First-principles data

[r2SCAN] NaCaVO4 [Cmcm]: static relative permittivity = 12.9 [experiment: static permittivity = 9.9 (polycrystal, 94.6% dense, Hakki-Coleman resonator)]
[r²SCAN+rVV10] TiSiS4 [C2/m, #12]: static relative permittivity = 16.5
[r²SCAN+D4] GaTeCl [Pnnm, #58]: static relative permittivity = 8.6
[r²SCAN+rVV10] BaBiS2F [P21/m, #11]: static relative permittivity = 23.3
[r2SCAN] Cs2RbGaF6 [Fm-3m, #225]: static relative permittivity = 7.7
[PBEsol] Ba2Nb2O7 [Ima2, #46]: static relative permittivity = 41.7
[r2SCAN] GaPO4 [Pnma, #62]: static relative permittivity = 8.7 [experiment: GaPO4 (alpha-quartz type, P3121): static permittivity = 6.6 (single crystal, along c, 298 K, clamped)]
[r²SCAN+rVV10] BeP2O6 [C2221, #20]: static relative permittivity = 4.0
[r²SCAN+rVV10] RbSbP2S6 [P21]: static relative permittivity = 18.5
[r2SCAN] NaLaO2 [R-3m]: static relative permittivity = 20.2
[r²SCAN+rVV10] LiPb2InSe4 [C2/m, #12]: static relative permittivity = 46.1
[r²SCAN+rVV10] Li3AlF6 [R-3c, #167]: static relative permittivity = 4.6